GeSiO4 (F-43m) | DFT (PBE) | Poisson's ratio (Hill average): 0.355 | longitudinal speed of sound in a polycrystal: 8.727 km/s | transverse speed of sound in a polycrystal: 4.140 km/s | elastic Debye temperature: 517.8 K
rock salt lithium fluoride, -1% uniaxial strain along [001] | DFT (PBEsol) | volume: 8.0 Å³/atom [expt.: unstrained LiF (Fm-3m): volume 8.17 Å³/atom (diffraction)]
WSTe, freestanding sheet | DFT (PBE) (remark: doubtful) | ionization potential: 5.24 eV
KBiZr2O6 (C2/m) | r2SCAN meta-GGA | formation energy: -2.68 eV/atom